arsenic(III) sulfide (space group P2_1/c); Boltzmann equation in r2SCAN+rVV10 (remark: relaxed again to a volume 8% larger than its try's); proportion of κ_L due to wave-like phonon tunnelling at 300 K (Boltzmann equation, r2SCAN): 3.51 %; highest-to-lowest directional ratio of lattice thermal conductivity κ_l at 300 K obtained by solving the BTE with r2SCAN force constants: 6.55; lattice thermal conductivity along the least conductive direction at 300 K (dispersion-corrected r2SCAN): 0.98 W m⁻¹ K⁻¹; mean fractional phonon linewidth ⟨Γ/ω⟩ at T = 300 K from vdW-corrected r²SCAN: 1.2 %; κ_l,avg (300 K, phonon BTE, r2SCAN): 3.46 W m⁻¹ K⁻¹ [lab value: As2S3 (amorphous, glass): thermal conductivity = 0.17 W/(m K)]
IrTc (space group P-6m2); r²SCAN; mean atomic volume: 14 A^3/atom
Ti5ZnN6 (space group C2/m); r2SCAN+DMFT at 600 K with no U on the anions; DMFT optical conductivity integrated up to 0.5 eV, normalized to the band-structure value: 91 %; daylight transmittance of a 10 nm film of the metal from dynamical mean-field theory: 72 %; α_sol (flat surface, DMFT): 45.7 %; DMFT absorption coefficient at 5000 nm: 44.7 per μm; DMFT-calculated reflectivity R at λ = 5000 nm: 94 %; E_g from paramagnetic DMFT optics: 0.0 eV
CaF2 (space group Pnma); HSE06; calculated E_g (direct): 9.94 eV [lab value: CaF2 (fluorite, Fm-3m): smallest direct gap = 11.7 eV (single crystal, Γ15-Γ1 interband transition, above exciton peak, reflection spectra)]
Rh5Ru4 (space group R-3m); r²SCAN; magnetic moment: 0.0 μB/atom
MgAg2SiSe4 (space group I-42m); r²SCAN; B_0: 54 GPa
MoLa6O12 (space group R-3), (10-10) surface; r2SCAN+rVV10; surface energy γ: 1.0 J m-2
Ni2ErP2 (space group I4/mmm); r²SCAN; electron-phonon resistivity at 300 K along the direction of highest conductivity: 13.41 μΩ-cm
Li2TeCl6 (space group P-31m); r²SCAN; ion-clamped dielectric constant (r²SCAN): 3.71
silicon monotelluride (space group R3m); r2SCAN+D4; calculated bandgap energy: 0.0 eV [lab value: SiTe (amorphous): optical gap = 1.24 eV (mobility edge to mobility edge transition, pump-probe reflectivity)]
AlTi2N (space group P6_3/mmc); r²SCAN; B_0: 168 GPa [lab value: bulk modulus = 169 GPa (powder, synchrotron X-ray diffraction in a diamond anvil cell to about 50 GPa)]
AlPt2Ba (space group Pnma); r²SCAN; RMS Fermi velocity v_F,rms: 5.80 10⁵ m/s; plasma frequency along the a axis: 3.17 eV; plasma energy along the b direction: 4.83 eV; ω_p,c: 3.13 eV